First-principles data

Within TASK, SnSi5C6 (space group P-4m2) (remark: doubtful) is found to have a hole effective mass (harmonic mean over directions) of 0.537 m₀. InAlO3 (space group P63/mmc) was studied in PBEsol, where its elastic constant C33 equals 318.1 GPa, its elastic constant C44 equals 115.0 GPa, its ν_VRH equals 0.299, its vL (polycrystal) equals 7.434 km/s, its vt (polycrystal) equals 3.978 km/s and its Debye temperature from elastic wave velocities equals 596.0 K. Within MACE-MPA-0 (machine-learned potential), the Co-Rh-Ni-Zn compound Co2RhNi3Zn6 (space group Immm) is found to have a bulk modulus B of 148 GPa. Within r2SCAN, Be2STe (space group I-42d) (+1.2% biaxial strain parallel to (001)) is found to have a low-frequency dielectric constant of 8.1. Within HSE12, L12 TaCo3 is found to have a V/N of 11.5 A^3/atom. Experiment gives TaCo3 (Pm-3m) a volume of 12.36 Å³/atom (diffraction). the Sr-Mg-In compound SrMg2In (space group F-43m) was studied in HSE06, where its lowest zone-center optical phonon frequency (negative if imaginary) equals 108.1 1/cm. the chromium nickel fluoride CrNiF6 (space group R-3) was studied in LDA, where its magnetic moment equals 0.00 Bohr magnetons per atom. Within r2SCAN, the potassium sodium sulfide KNaS (space group P4/nmm) (remark: without LO-TO splitting) is found to have a maximum zone-center phonon frequency (no LO-TO splitting) of 211 1/cm. BaGa3Sn (space group I4mm) was studied in PET-OMAD-S (machine-learned potential), where its lowest zone-center optical phonon frequency (negative if imaginary) equals 38.33 1/cm. Within GAM, Zr2ScPt3Pd3In3 (space group Imm2) is found to have a ΔHf of -0.75 eV per atom. the Zr-Ir-Cu compound ZrIrCu (space group Cmcm) was studied in TM, where its V/N equals 16.1 A^3/atom. Zr2N2Se (space group P63/mmc) (under biaxial strain of +1% in the (0001) plane, other dimensions fixed) was studied in PET-OMAD-S+D3(BJ) (machine-learned potential), where its lowest zone-center optical phonon frequency (negative if imaginary) equals 76.10 1/cm.